Calculated properties

TaNb3N4 in P-6m2 (+1.5% biaxial strain in the (0001) plane) was studied in DFT (PBEsol), where its theoretical band gap equals 0.00 eV. GaAl2N3 in Cm was studied in DFT (PBEsol), where its theoretical band gap equals 3.08 eV. As measured, GaAl2N3 (alloy, P63mc) has a band gap of 4.87 eV (film, optical transmittance and reflectance).